DFT-PBE gives the (001) surface of SnSi (Pmma) (12.2 Å film, hydrogen-capped) (remark: doubtful) a work function φ of 4.32 eV. DFT-PBEsol gives the C54 TiSi2 (001) surface (6.4 Å thin film) a work function φ of 3.85 eV. As measured, TiSi2 (Fddd) has a work function of 4 eV. DFT (LDA) predicts that a nanosheet of ZrSeTe (P-3m1) (thickness 1 layer) has a work function φ of 5.14 eV. DFT-PBEsol gives the In (111) surface (Im-3m) (15.1 Å thin film) a work function φ of 3.94 eV. In the lab, In (I4/mmm) shows a work function of 4.1 eV. DFT-PBEsol gives the Fe2MoB4 (001) surface (Immm) (18.7 Å thin film) a work function φ of 4.69 eV. DFT (LDA) gives the PdCo (10-10) surface (P-3m1) (6.8 Å thin film) a work function φ of 5.37 eV. DFT-PBEsol predicts that the Ni4WHf (100) surface (C2/m) (3.9 Å thin film) has a work function φ of 4.91 eV. r2SCAN+D3(BJ) gives the hcp Lu (0001) surface (16.1 Å thin film) a work function φ of 3.52 eV. In experiments on Lu (hcp, P63/mmc), the work function is 3.3 eV. DFT-PBE predicts that a (111) surface slab of CoSi2 (around 12 Å in thickness) has a work function φ of 5.01 eV. DFT-PBE gives a (111) film of Au (about 7 Å thick) a work function φ of 5.29 eV. DFT-PBEsol predicts that the Al3Pt2 (10-10) surface (P-3m1) (10.9 Å thin film) has a work function φ of 4.79 eV. DFT-PBEsol gives the L12 FeNi3 (111) surface (Pm-3m) (8.1 Å thin film) a work function φ of 5.18 eV. DFT-PBE gives a (11-20) film of NiTe (about 8 Å thick) a work function φ of 4.56 eV. DFT (LDA) gives the (110) surface of rock-salt HfC (Fm-3m) (6.5 Å film) a work function φ of 3.62 eV. As measured, HfC (Fm-3m) has a work function of 3.4 eV. DFT (r2SCAN) predicts that the MoVN2 (11-20) surface (P6_3/mmc) (6.9 Å thin film) has a work function φ of 3.94 eV. DFT-PBEsol predicts that the BiIn (001) surface (P4/nmm) (9.7 Å thin film) has a work function φ of 4.36 eV. rSCAN gives the Ru2VTa (110) surface (P4/mmm) (10.3 Å thin film) a work function φ of 4.77 eV. DFT (LDA) predicts that the SnInAg (11-20) surface (P3m1) (6.7 Å thin film) has a work function φ of 4.13 eV. DFT-PBEsol gives the SnMnCu2 (100) surface (Ama2) (8.5 Å thin film) (remark: not the ground state) a work function φ of 4.50 eV. DFT (r2SCAN) predicts that the TiHf2C3 (10-10) surface (P-3m1) (8.3 Å thin film) has a work function φ of 3.69 eV. DFT-PBEsol gives a (10-10) surface slab of PtPd3Te4 (around 7 Å in thickness) a work function φ of 4.69 eV. DFT-PBE predicts that the half-Heusler PbAuY (110) surface (14.3 Å thin film) has a work function φ of 3.83 eV. DFT-PBE gives a (110) surface slab of Sn2InAu (film thickness ~7 Å, plane indexed on the ordered lattice, Ag replacing the outermost In atoms) (remark: doubtful) a work function φ of 4.37 eV. AM05 gives a (001) surface slab of TiSi (approx. thickness 10 Å, Pt instead of the outermost Si) a work function φ of 3.95 eV. r2SCAN+rVV10 predicts that a (100) surface slab of Mo2W3 (roughly 13 Å in thickness, corresponding to a {211} face of the cubic parent) has a work function φ of 4.46 eV. DFT-PBEsol predicts that a nanosheet of RhAsI (P3m1) (number of layers: 2) (remark: doubtful) has a work function φ of 4.60 eV. DFT-PBEsol gives the rocksalt TiC (110) surface (6.1 Å thin film) a work function φ of 3.72 eV. In experiments on it, the work function is 3.7 eV ((110) face). DFT-PBEsol gives the WC-type MoN (11-20) surface (7.1 Å thin film) a work function φ of 4.39 eV. Experiment gives MoN (phase not stated) a work function of 5.33 eV (capacitor top electrode material). DFT-PBEsol predicts that the (11-20) surface of HfTiN2 (P-6m2) (4.5 Å film) has a work function φ of 3.77 eV. PBE+D3(BJ) predicts that a nanosheet of SnSeTe (P3m1) (number of layers: 4) (remark: doubtful) has a work function φ of 5.00 eV. DFT-PBE gives the (010) surface of PdSe2 (Pa-3) (6.3 Å film) a work function φ of 4.99 eV. Experimentally, PdSe2 (puckered pentagonal layered, Pbca) has a work function of 4.88 eV (film, 20 layers, Kelvin probe force microscopy). revPBE predicts that a nanosheet of SnZrS2TeSe (remark: doubtful) has a work function φ of 5.27 eV.